formula; symmetry; case; method; remark; resistivity at 300 K [μΩ cm]; measured
Heusler SnPd2Sc; Fm-3m; -; PBEsol; -; 55.2; resistivity 86.38 μΩ cm (polycrystal, 300 K, ac van der Pauw four-probe)
Ti2Nb4N3; Cm; -; PBEsol; -; 31.8; -
tetragonal Mo-Zn-Al compound MoZnAl2; I4/mmm; -; r2SCAN; doubtful; 13.8; -
monoclinic scandium nickel boride (ScNi2B2); C2/c; same cell size and shape as YNi2B2; PBEsol; -; 63.4; -
cubic Mg-Sc-Ru-Cu compound MgScRuCu; F-43m; -; r2SCAN; -; 12.8; -
tetragonal Ir-Cu compound IrCu; P4/nmm; -; r2SCAN; -; 14.9; -
Ti2Pt3; C2/m; -; r2SCAN; -; 81.4; -
SrMgZnSi2; I-4m2; on the lattice of SrAgZnSi2; PBEsol; -; 32.6; -
cubic Zr-Ni-Sn compound ZrNi4Sn; F-43m; same cell size and shape as ZrNi4Zn; r2SCAN; -; 48.5; -
tetragonal Ta-Nb-Au compound TaNb2Au3; P4/mmm; -; PBEsol; -; 14.5; -
tetragonal Ba-Zn-Cd compound Ba2ZnCd; P4/mmm; -; r2SCAN; -; 28.4; -
Ti4Ru3Al; P4/mmm; -; r2SCAN; -; 61.2; -
trigonal La3GeTe2; P-3m1; -; r2SCAN; -; 36.3; -
IrPt3; Cmmm; -; r2SCAN; -; 13.2; -
hexagonal zirconium tungsten nitride (ZrWN2); P-6; -; PBEsol; -; 39.6; -
hexagonal Ti4SiC2Sb; P-6m2; -; PBEsol; -; 17.5; -
MgTaAu2; P4/mmm; -; PBEsol; -; 14.1; -
HfNbP2; R3m; -; r2SCAN; -; 43.1; -
TiVMoRu; F-43m; on the lattice of TiVMoCo; r2SCAN; -; 12.4; -
trigonal cobalt gallium germanide (Co2Ga2Ge); P-3m1; -; r2SCAN; -; 13.0; -
tetragonal titanium tantalum vanadium germanide (TiTaV2Ge2); P4mm; -; r2SCAN; -; 24.3; -
orthorhombic V2NbCN2; Amm2; same cell size and shape as NbMo2CN2; r2SCAN; -; 76.4; -
hexagonal Sc-Ir-Al compound ScIr2Al3; P6/mmm; same cell size and shape as YIr2Al3; PBEsol; -; 30.8; -
tetragonal calcium hafnium phosphide (CaHfP); P4/nmm; -; r2SCAN; -; 20.0; -